{"compound": "Ta-V compound TaV4", "space_group": "C2/m", "system": "(110) face, 12.2 Å thick layer", "method": "PBE", "⟨dNN⟩ [Å]": 2.477, "slab thickness between the outermost nuclei [Å]": 10.87, "shortest interatomic distance d_min [Å]": 2.239}
{"compound": "titanium aluminum nitride (Ti3AlN4)", "space_group": "P-43m", "method": "LDA", "N(E) within ~0.4 eV of EF [states/eV per atom]": 0.548}
{"compound": "Co-Ni compound CoNi4", "space_group": "C2/m", "method": "WC", "total magnetic moment per atom [μB/atom]": 0.84}
{"compound": "niobium molybdenum nitride (NbMoN2)", "space_group": "P-6m2", "system": "(11-20) face, 4.4 Å thick layer", "method": "PBEsol", "N(E) within ~0.2 eV of EF [states/eV per atom]": 0.691}
{"compound": "zinc-blende InBi", "method": "PET-OMat-S (machine-learned potential)", "cell volume per atom [Å^3/atom]": 40.4, "experimental value": "InBi (P4/nmm): volume = 29.88 Å³/atom (diffraction)"}
{"compound": "niobium chromium germanide (NbCrGe)", "space_group": "P-62m", "system": "(10-10) face, 11.6 Å thick layer", "method": "PBEsol", "remark": "doubtful", "⟨dNN⟩ [Å]": 2.495, "slab thickness between the outermost nuclei [Å]": 10.04, "shortest interatomic distance d_min [Å]": 2.365}
{"compound": "CsBrF (110) surface", "space_group": "I4/mmm", "system": "9.1 Å thick layer", "method": "HSE06@PBE", "computed minimum direct band gap [eV]": 3.958}
{"compound": "β-GaAlO3", "method": "MACE-MPA-0 (machine-learned potential)", "cell volume per atom [Å^3/atom]": 10.2}
{"compound": "titanium iridium oxide (TiIrO4)", "space_group": "Cmmm", "system": "(010) face, 9.7 Å thick layer", "method": "PBEsol", "⟨dNN⟩ [Å]": 1.930, "slab thickness between the outermost nuclei [Å]": 8.964, "shortest interatomic distance d_min [Å]": 1.816}
{"compound": "rock-salt ZrAs", "system": "neutral missing As atom, 32-atom supercell, Zr-rich conditions", "method": "PBE", "energy of formation [eV]": 0.42}
{"compound": "Mn-Co-Pd-Ni compound MnCoPdNi", "space_group": "Pmm2", "system": "(110) face, 8.6 Å thick layer", "method": "AM05", "surface energy γ [J/m2]": 2.13}
{"compound": "BeSiP2 (11-20) surface", "space_group": "R3m", "system": "10.8 Å thick layer", "method": "PBEsol", "surface energy γ [J/m2]": 1.06}
{"compound": "InAl2BP4", "space_group": "P3m1", "system": "(11-20) surface, 9.4 Å film", "method": "PBE0@PBE", "computed minimum direct band gap [eV]": 2.388}
{"compound": "MgZnO2", "space_group": "P3m1", "method": "optB86b-vdW", "remark": "doubtful: it includes the strain energy of another functional's geometry", "ΔHf [eV per atom]": -2.23}
{"compound": "Pb2TeO5", "space_group": "C2/c", "system": "neutral missing O atom (site 2 of 3), 32 atoms per supercell", "method": "PBEsol", "mean radial shift ⟨Δr⟩ of the defect's first neighbours (negative if inward) [Å]": -0.116, "maximum displacement of a host atom from its unrelaxed position [Å]": 0.424}
{"compound": "KHg2", "system": "(110) film, about 11 Å thick, with Cd for the outermost Hg", "method": "PBEsol", "WF [eV]": 2.91}
{"compound": "cubic SrZrO3", "space_group": "Pm-3m", "method": "rigid-ion Morse (force field)", "cell volume per atom [Å^3/atom]": 14.4, "experimental value": "SrZrO3 (Pnma): volume = 13.79 Å³/atom (diffraction)"}
{"compound": "vanadium selenide (VSe2)", "space_group": "P-3m1", "system": "sheet, 1-layer slab", "method": "vdW-DF-cx", "remark": "not the ground state", "total magnetic moment per atom [μB/atom]": 0.20}
{"compound": "scandium vanadium germanide (ScVGe4)", "space_group": "F222", "system": "(110) face, 8.8 Å thick layer", "method": "LDA", "remark": "doubtful: it includes the strain energy of another functional's geometry", "surface energy γ [J/m2]": 1.45}
{"compound": "Ge3Si (11-20) surface", "space_group": "P3m1", "system": "film thickness: 11.9 Å, termination: H", "method": "PET-OMat-S (machine-learned potential)", "surface energy γ relative to the bulk crystal and gas-phase H2 [J/m2]": 0.206}
{"compound": "Hg4STe3", "space_group": "Pmm2", "system": "neutral Te-on-S antisite, 32 atoms per supercell, pure elements as reference", "method": "r2SCAN+D3(BJ)", "remark": "doubtful: it includes the strain energy of another functional's geometry", "energy of formation [eV]": 0.13}
{"compound": "trigonal Te", "system": "neutral Te vacancy, biaxially strained by +1% in the (0001) plane, cell of 27 atoms", "method": "PBEsol+D3(BJ)", "remark": "doubtful", "total spin magnetic moment of the cell [μ_B]": 0.010}
{"compound": "Al5P3As2", "space_group": "Imm2", "system": "(100) surface, 7.9 Å film", "method": "PET-OMat-S (machine-learned potential)", "surface energy γ [J/m2]": 0.80}
{"compound": "Hf4CN3", "space_group": "Cmmm", "system": "Zr incorporated on the Hf sublattice (next to 2 C and 4 N), Zr doping level: 12.5%", "method": "rev-vdW-DF2", "N(E) within ~0.4 eV of EF [states/eV per atom]": 0.256}
{"compound": "cobalt gallium oxide (CoGa2O4)", "space_group": "Fd-3m", "method": "HSE06", "computed widest band gap in the vicinity of the Fermi level [eV]": 3.312, "computed gap between the highest occupied and lowest unoccupied levels [eV]": 3.312, "largest local magnetic moment (spin contribution) [μ_B]": 2.700, "experimental value": "band gap = 3.55 eV (spinel)"}
{"compound": "CuAu-type NaBi (110) surface", "system": "4.9 Å thick layer", "method": "PBE", "N(E) within ~0.2 eV of EF [states/eV per atom]": 0.338}
{"compound": "Zr2CN", "space_group": "R-3m", "system": "B incorporated on the C sublattice, B doping level: 14.3%", "method": "PBEsol", "N(E) within ~0.4 eV of EF [states/eV per atom]": 0.253}
{"compound": "In4Ga3P6As", "space_group": "Cm", "system": "Se incorporated on the P sublattice (site 5 of 6), 1/12 substitution", "method": "MACE-MPA-0 (machine-learned potential)", "ΔE_sub [eV]": -0.24}
{"compound": "InGaO3", "space_group": "R-3", "system": "(0001) surface, 19.1 Å film", "method": "PBE0@PBE", "conduction band minimum below the vacuum level [eV]": 4.11}
{"compound": "Ga2Te2ClI", "space_group": "P2/m", "system": "sheet, layer count 2", "method": "PBE+D3(BJ)", "cleavage energy [J/m2]": 0.24}
{"compound": "Sc-Ru compound ScRu", "space_group": "R-3m", "method": "PET-MAD-S 1.6 (machine-learned potential)", "cell volume per atom [Å^3/atom]": 16.3, "experimental value": "ScRu (Pm-3m): volume = 16.43 Å³/atom (diffraction)"}
{"compound": "tetragonal CsAuI3", "method": "PBEsol", "cell volume per atom [Å^3/atom]": 39.3, "experimental value": "volume = 41.49 Å³/atom (297 K, diffraction)"}